formula, space group, experimental value, functional, cell volume per atom [Å³ per atom]
Mg2MnGa3, Cmcm, -, r²SCAN, 17
NiPd6Cu5, Cmmm, -, r²SCAN, 13
triclinic CaAg2LiBr6, "P-1, no. 2", -, r²SCAN+rVV10, 27
monoclinic Ir2Co, "C2/m, no. 12", -, r²SCAN, 13
rhombohedral SnGa2Au4, "R-3m, no. 166", -, r²SCAN, 20
orthorhombic MnCuKSe2S, "Cmcm, no. 63", -, r²SCAN, 22
hexagonal BiRb2Cs4Sb, "P-6m2, no. 187", -, r²SCAN+rVV10, 53
rhombohedral Sn4AlPd2, "R-3m, no. 166", -, r²SCAN, 22
monoclinic Nb4U4Cs2O23, "Cm, no. 8", -, r²SCAN, 17
monoclinic Bi3La6Sb2Te, "C2/m, no. 12", -, r²SCAN+rVV10, 35
tetragonal AuTiHf2, "P4/mmm, no. 123", -, r²SCAN, 19
orthorhombic Pt2YCa, "Pmn2_1, no. 31", -, r²SCAN, 23
Nb4BTe5, C2/m, -, r²SCAN, 23
monoclinic Ni2Mg3La, "C2/m, no. 12", -, r²SCAN, 20
trigonal Zr6N, "P-31m, no. 162", -, r²SCAN, 21
monoclinic ordered Rb1.5Li0.5US3, "C2/m, no. 12", -, r²SCAN+rVV10, 27
monoclinic UEuBr6, "C2/c, no. 15", -, r²SCAN+rVV10, 37
orthorhombic Rb2P3, "Fmmm, no. 69", volume = 31.77 Å³/atom (diffraction), r²SCAN+rVV10, 31
tetragonal NbTi2Y, "P4/mmm, no. 123", -, r²SCAN, 21
monoclinic MnLiKBr4, "P2_1/m, no. 11", -, r²SCAN+U+rVV10, 29
triclinic C11H12N4O, "P-1, no. 2", -, r²SCAN+rVV10, 9
orthorhombic Ta2HfSb, "Cmcm, no. 63", -, r²SCAN, 20
hexagonal ordered Sr0.5Ca0.5Cu2Al, "P-6m2, no. 187", -, r²SCAN, 20
orthorhombic Mg10LaCa, "Pmmm, no. 47", -, r²SCAN, 26